Computed values

At the WC level, cubic CoFe (Pm3̄m) shows a V/N of 11 Å3/atom. Experiment gives it a volume of 11.66 Å³/atom (diffraction).